First-principles data

Task: estimate the DD-r2SCANH result for a neutral Sb_In center in InAl3As2Sb2 (R3m) (supercell of 32 atoms) (remark: doubtful: the step to a band edge, which was taken from another method's bands, may not hold here).
Answer: calculated widest gap near the Fermi level 0.298 eV and calculated gap between filled and empty levels 0.298 eV

Measurements on undoped Ba2WO5 (Pnma) find a band gap of 3.9 eV (powder, UV-vis diffuse reflectance).
Task: estimate the SOGGA result for a S_O center (site 3 of 4) in Ba2WO5 (Pnma) (on 1 of 20 sublattice sites).
Answer: calculated widest gap near the Fermi level 2.053 eV and calculated gap between filled and empty levels 2.053 eV

Task: estimate the RS-DDH result for a Cs_K center in RbKMg2Bi2 (P4mm) (on 1 of 4 sublattice sites).
Answer: calculated widest gap near the Fermi level 0.939 eV and calculated gap between filled and empty levels 0.939 eV

Q: What does DD-r2SCANH+SOC give for MgCd2ZnO4 (C2/m)?
A: The calculated widest gap near the Fermi level is 2.897 eV and the calculated gap between filled and empty levels is 2.897 eV.

In the lab, MgCu2SiS4 (Pmn21) shows a band gap of 3.2 eV (powder, UV/Vis/NIR diffuse reflectance).
Q: What does r2SCAN+D3(BJ)-ATM give for MgCu2SiS4 (Pmn21)?
A: The calculated widest gap near the Fermi level is 2.280 eV and the calculated gap between filled and empty levels is 2.280 eV.

Task: estimate the HSE06 result for a C_N center in PNO (P32) (16.7% C doping).
Answer: calculated widest gap near the Fermi level 3.328 eV, calculated gap between filled and empty levels 1.957 eV, net spin moment of the cell 1 μB and largest spin moment on one atom 0.421 μB

Q: What does HSE06 give for a La_Ra center in RaPo (Fm-3m) (on 1 of 16 sublattice sites)?
A: The calculated widest gap near the Fermi level is 2.078 eV and the calculated gap between filled and empty levels is 0.000 eV.

Task: estimate the PBEsol result for a neutral V_F center in YLuF6 (Fm-3m) (supercell of 32 atoms).
Answer: calculated widest gap near the Fermi level 4.597 eV and calculated gap between filled and empty levels 0.599 eV

Task: estimate the HSE06 result for a neutral S_i center in Hg3ZnS4 (P-43m) (supercell of 32 atoms).
Answer: calculated widest gap near the Fermi level 0.859 eV and calculated gap between filled and empty levels 0.859 eV

When undoped ZnS (2H, P63mc) is measured, the band gap is 3.91 eV (2 K, gap at Gamma).
Q: What does HSE06 give for a W_Zn center in wurtzite zinc(II) sulfide (on 1 of 18 sublattice sites)?
A: The calculated widest gap near the Fermi level is 2.322 eV and the calculated gap between filled and empty levels is 0.947 eV.

Task: estimate the TASK result for a Cd_Hg center in Mg2HgS3 (Fdd2) (12.5% Cd doping).
Answer: calculated widest gap near the Fermi level 3.123 eV and calculated gap between filled and empty levels 3.123 eV

Q: What does PBEsol give for a neutral Se interstitial in Rb2PdSe2 (Immm) (35-atom cell)?
A: The calculated widest gap near the Fermi level is 0.929 eV and the calculated gap between filled and empty levels is 0.929 eV.

Q: What does PBE0-1/3 give for CaAsN (P21/m)?
A: The calculated widest gap near the Fermi level is 0.835 eV and the calculated gap between filled and empty levels is 0.835 eV.

Q: What does HSE06 give for a S_Te center (next to 1 Cd, 2 Hg and 1 Mg) in MgCd2HgTe4 (Pm) (on 1 of 16 sublattice sites)?
A: The calculated widest gap near the Fermi level is 1.173 eV and the calculated gap between filled and empty levels is 1.173 eV.

Q: What does HSE06 give for a neutral Mg_Mo center in Mg3MoO6 (R3) (supercell of 70 atoms)?
A: The calculated widest gap near the Fermi level is 2.207 eV, the calculated gap between filled and empty levels is 0.000 eV, the net spin moment of the cell is 4 μB and the largest spin moment on one atom is 0.579 μB.

Q: What does optB88-vdW give for Mg2RuH6 (Fm-3m)?
A: The calculated widest gap near the Fermi level is 3.139 eV and the calculated gap between filled and empty levels is 3.139 eV.

Task: estimate the GW (G0W0 from HSE06) result for Zn3S2Te (Imm2).
Answer: calculated widest gap near the Fermi level 2.587 eV and calculated gap between filled and empty levels 2.587 eV

Measurements on undoped CdSiP2 (chalcopyrite, I-42d) find a band gap of 2.2 eV (298 K).
Q: What does HSE06 give for a Cu_Cd center in chalcopyrite cadmium silicon phosphide (on 1 of 8 sublattice sites)?
A: The calculated widest gap near the Fermi level is 1.769 eV and the calculated gap between filled and empty levels is 0.000 eV.

Q: What does HSE06 give for a Se_S center (site 4 of 6) in a sheet of Sb3AsS6 (on 1 of 18 sublattice sites) (remark: doubtful: it relaxed to a cell whose proportions differ from the given one's by over 8%)?
A: The calculated widest gap near the Fermi level is 1.903 eV and the calculated gap between filled and empty levels is 1.903 eV.

Task: estimate the HSE06 result for Cs2AgTlF6 (Fm-3m) (remark: doubtful).
Answer: calculated widest gap near the Fermi level 2.256 eV

Q: What does HSE06 give for a Ge_As center (site 5 of 8) in InGa3Al4As8 (Cm) (on 1 of 24 sublattice sites) (remark: doubtful)?
A: The calculated widest gap near the Fermi level is 1.332 eV.

Task: estimate the B1WC result for a neutral O_i center in SnGe2Si13 (P-42m) (supercell of 32 atoms).
Answer: calculated widest gap near the Fermi level 1.113 eV and calculated gap between filled and empty levels 1.113 eV

Experiment gives Cu2ZnSnSe4 (I-4) a band gap of 0.93 eV (tetragonal (kesterite or stannite), 300 K, spectroscopic ellipsometry).
Task: estimate the AM05 result for kesterite Cu2ZnSnSe4 (I-4).
Answer: calculated widest gap near the Fermi level 0.324 eV and calculated gap between filled and empty levels 0.040 eV

When GaSe (R3m) is measured, the band gap is 2.0 eV.
Q: What does PBEsol give for 3R-gallium(II) selenide?
A: The calculated widest gap near the Fermi level is 0.764 eV and the calculated gap between filled and empty levels is 0.764 eV.